Computed values

According to r²SCAN, Si$_4$C$_3$Ge [P-43m] ((001) biaxial strain, ε = +3%) has a strain-induced change in total energy of 21.88 meV/atom and a mean in-plane normal stress in the tension-positive convention of 8.934 GPa. According to PBEsol, InAlBAs₃ [P3m1, no. 156] has a V/N of 21.3 Å^3/atom. According to SevenNet-0 (machine-learned potential), CaGa$_2$SiP$_4$ [I-42m] has a single-crystal elastic constant C11 of 94.62 GPa, a single-crystal elastic constant C12 of 56.64 GPa, a single-crystal elastic constant C13 of 52.43 GPa, a single-crystal elastic constant C33 of 48.24 GPa, a single-crystal elastic constant C44 of 24.01 GPa and a highest Γ-point phonon frequency of the simulation cell of 436.8 cm⁻¹. According to r²SCAN-L, Ga$_2$Al$_2$BSb$_5$ [R3m] has a V/N of 27.0 Å^3/atom. At the PBEsol level, TiTa$_2$CN$_2$ [P3m1] (fixed TiW$_2$CN$_2$ cell) shows an average DOS within approximately ±0.2 eV of the Fermi level of 0.530 states/eV per atom, a spin polarization near the Fermi level of 2.34 % and a highest spin moment of any atom of 0.277 μB. At the HSE06 level, Li2RhO2F [P-3m1] shows a calculated electronic band gap of 3.75 eV. At the PET-OMAD-S (machine-learned potential) level, Nb$_2$BP [P6$_3$/mmc] shows a V/N of 13.9 Å^3/atom. At the PBEsol level, MgGe$_2$ [R-3m] shows a length of lattice vector a of 3.910 angstrom, a lattice parameter c of 14.04 angstrom, a density ρ of 4.543 g/cm3 and a nearest-neighbor distance averaged over all atoms of 2.649 angstrom. At the HSE06 level, La$_2$HfO$_5$ [Cmcm] shows a calculated E$_g$^dir of 5.146 eV. According to PBEsol, CsBaAs [P4/nmm] has a reciprocal of the direction-averaged inverse hole effective mass of 0.918 m_e, a polycrystalline shear modulus in the Voigt-Reuss-Hill approximation of 5.19 GPa, an aggregate Young's modulus Y (VRH) of 13.92 GPa, a single-crystal elastic constant C11 of 25.93 GPa and a single-crystal elastic constant C12 of 3.72 GPa. At the PBEsol level, RbSe [Immm] shows a calculated E$_g$^dir of 1.343 eV. At the HSE06 level, ZrTiIr [Imma] shows an average DOS within approximately ±0.2 eV of the Fermi level of 0.539 states/eV per atom. At the PBEsol+DMFT level, NbRuRhCu [Pmmm] (fixed NbRuNiCu cell) shows a maximum dynamically screened moment of a d shell in the paramagnetic state of 0.165 μB, an instantaneous d-shell moment (maximum over sites) of 1.700 μB and a quasiparticle mass renormalization of 1.166. At the MACE-MPA-0 (machine-learned potential) level, EuRhGa [P4/nmm] shows a single-crystal elastic constant C44 of 21.70 GPa, a Poisson's ratio (Hill) of 0.279, an aggregate compressional wave velocity V$_P$ of 3.287 km s⁻¹, a transverse wave speed c$_T$ in a polycrystalline solid of 1.819 km s⁻¹ and a θ$_D$ from the mean sound velocity of 214.6 K. According to r²SCAN, Cu$_2$Si [Fm-3m] (fixed Cu$_2$Ge cell) has a nearest-neighbor distance averaged over all atoms of 2.434 angstrom and an average Si-site bond length (8 nearest neighbors) of 2.434 angstrom. According to r²SCAN, fluorite CdF$_2$ has a V/N of 13.1 Å^3/atom. Experiment gives it a volume of 13.03 Å³/atom (diffraction).